[DFT-LDA] ordered GaTe0.5Se0.5 [Cm, No. 8], 2D sheet, 2-layer: theoretical bandgap = 0.76 eV; vs expt.: GaTe0.5Se0.5 (alloy, monoclinic, C2/m): band gap 1.8 eV (nanostructure, photoluminescence)
[GGA-PBEsol] CuAlO2 [Pna21], (100) surface, 13.0 Å film: theoretical direct band gap = 0.969 eV
[LAK] lead(II) selenide, thin (110)-oriented layer, around 15 angstroms thick, outermost lead swapped out for cadmium: conduction band minimum below the vacuum level = 4.55 eV
[WC] TiGeO4 [Cmmm, No. 65], (010) surface plane, 12.9 Å slab: ionization potential (IP) = 7.72 eV
[GGA-PBE] hcp Tb [P63/mmc], (0001) surface, 5.8 Å film (remark: not the ground state): ⟨d_NN⟩ = 3.400 Å, separation of the film's two opposite outermost atomic planes = 2.691 Å, smallest interatomic separation = 3.400 Å
[GGA-PBE] PtNiSi2 [P4mm, No. 99], (110) surface plane, 6.9 Å slab (remark: doubtful: it includes the strain energy of another functional's geometry): surface energy γ = 0.83 J/m2
[r²SCAN] SnSi [Pmma]: theoretical ε(lowest unoccupied) − ε(highest occupied) = 0.000 eV
[PET-MAD-S 1.6 (machine-learned potential)] Ge2SnN4 [I-42d, No. 122]: mean atomic volume = 12.4 Å³/atom
[GGA-PBE] ordered Mg0.5Zn0.5O [R-3m, No. 166], (11-20) surface plane, 6.0 Å slab: conduction band minimum below the vacuum level = 3.48 eV
[MACE-MPA-0 (machine-learned potential)] Ag3Al4 [I4/mmm, No. 139], Ag-site Au (next to 12 Ag), site fraction 1/15: substitutional energy = -0.13 eV
[GGA-PBE] ilmenite NiTiO3 [R-3]: theoretical bandgap = 1.05 eV
[PBEsol+D3] zinc-blende silicon carbide, (110) surface plane, H-capped slab of thickness 15.4 Å: ionization potential (IP) = 4.98 eV
[r²SCAN] Ti2Cu [I4/mmm, No. 139], (001) surface plane, 5.3 Å slab: ⟨d_NN⟩ = 2.635 Å, separation of the film's two opposite outermost atomic planes = 3.265 Å, smallest interatomic separation = 2.635 Å
[GGA-PBE] Zr4TiC5 [C2/m], neutral Zr vacancy (site 1 of 2), 30-atom cell, from the pure elements (remark: doubtful: it includes the strain energy of another functional's geometry): formation enthalpy = 8.95 eV
[GGA-PBEsol] AuCuSn2 [P-3m1, No. 164], (11-20) surface plane, 4.3 Å slab: work function Φ = 4.48 eV
[HSE06@PBE] α-cesium chloride, (110) surface plane, 5.7 Å slab: conduction band minimum below the vacuum level = 0.86 eV